DFT results

optB88-vdW predicts that AlSb [F-43m] has a calculated minimum direct band gap of 1.373 eV. In experiments on it, the smallest direct gap is 2.39 eV (extrapolated to 0 K).
DFT (PBE) predicts that Li2Co3NbO8 [P63mc] (+2.4% uniaxial strain along [11-20]) (remark: doubtful) has a conduction-band effective mass of 4.75 mₑ.
DFT (PBE) predicts that ZrWS$_4$ [Pc] (constrained to the ZrWSe$_4$ lattice) has a density of states N(E) averaged over approximately E$_F$ ± 0.4 eV of 0.590 states/eV per atom.
DFT (PBE) predicts that a sheet of Sb$_2$Te$_3$ (ε$_{biax}$ = -0.5% in plane) has an IP of 4.98 eV.
DFT (PBE) gives Sn3Ge3N8 [P-6] (remark: doubtful) a harmonic average of the effective mass of holes over crystal directions of 1.903 mₑ.
DFT (PBE) predicts that NiAs2 [Pa-3] (on the lattice of PtAs2) has a density of states N(E) averaged over approximately E$_F$ ± 0.4 eV of 0.428 states/eV per atom, a Hill-averaged shear modulus G$_H$ of 39.55 GPa, a Hill Young's modulus E$_H$ of 96.06 GPa, an elastic stiffness constant C$_{11}$ of 142.2 GPa, an elastic stiffness constant C$_{12}$ of 13.02 GPa and an elastic stiffness constant C$_{44}$ of 28.16 GPa.
DFT (PBEsol) predicts that ordered LiBr$_{0.5}$Cl$_{0.5}$ [Imma] has an E − E(P4/mmm ordering) of -2.885 meV per atom.
DFT (PBEsol) predicts that HfTa2C3 [Immm] (+1.5% biaxial strain in the (001) plane) has a mean atomic volume of 11.6 Å³/atom.
DFT (PBEsol) predicts that Au$_3$Hg$_2$ [C2/m] has an E$_f$ of 0.05 eV per atom.
MACE-MPA-0 (machine-learned potential) predicts that KAg$_3$Li$_4$S$_4$ [P$\bar{4}$3m] has a mean atomic volume of 19.9 Å³/atom.
DFT (PBE) gives Nb$_3$Sn [P6$_3$/mmc] a density of states N(E) averaged over approximately E$_F$ ± 0.2 eV of 1.195 states/eV per atom.
DFT (PBE) gives MgCdZnO3 [P3m1] (+1.5% uniaxial strain along [0001]) (remark: without LO-TO splitting) a highest phonon wavenumber at q = 0 (without LO–TO splitting) of 558 cm⁻¹.
HSE06 hybrid DFT predicts that a sheet of ScFeCl$_6$ (ε$_{biax}$ = +1% in plane) has an EA of 5.62 eV.
DFT (PBEsol) gives monoclinic NaN$_3$ a mean atomic volume of 14.4 Å³/atom.
rev-vdW-DF2 predicts that Al$_3$B$_3$N$_5$As [P3m1] (constrained to the Al$_3$B$_3$N$_5$P lattice) has a density of states N(E) averaged over approximately E$_F$ ± 0.4 eV of 0.181 states/eV per atom.
TPSS gives R8 Ge [R-3] a calculated electronic band gap of 0.00 eV.
r2SCAN meta-GGA gives a sheet of ordered HfS$_{0.5}$Se$_{1.5}$ an EA of 4.94 eV.
rev-vdW-DF2 gives ZrWMo$_2$Se$_2$Te$_6$ [Pm] a cell parameter a of 6.164 angstrom, a unit cell dimension b of 3.519 angstrom, a lattice constant c of 13.94 angstrom, a density of 7.635 g/cc, a mean NN distance of 2.673 angstrom and a lattice angle β of the conventional cell of 90.04 °.
r2SCAN meta-GGA gives ordered Ta$_{0.5}$Nb$_{0.5}$As [Imm2] (+1.6% equibiaxial strain in (100)) a mean atomic volume of 17.8 Å³/atom.
WC gives Ta$_2$AuPd [Pmmm] a density of states N(E) averaged over approximately E$_F$ ± 0.2 eV of 0.617 states/eV per atom and an avg. Fermi velocity v$_F$ of 5.500 10⁵ m/s.
DFT (PBEsol) predicts that 6H-SiC [P63mc] (-2% biaxial strain in the (0001) plane) has an out-of-plane strain normal to (0001) of 0.440 %.
HSE06 hybrid DFT gives Ca$_2$ScVO$_6$ [I4/m] a calculated minimum direct band gap of 2.926 eV.
vdW-DF-C09 predicts that Nb$_3$MoS$_8$ [Pmm2] (uniaxial strain ∥ [001]: -1%) has a mean atomic volume of 18.4 Å³/atom.
PET-OMat-S (machine-learned potential) gives NaLiNb2O6 [R3] (+4.5% shear strain between [0001] and [11-20]) an energy relative to the unstrained structure of 1.561 meV per atom and a shearing stress (τ) of 0.878 GPa.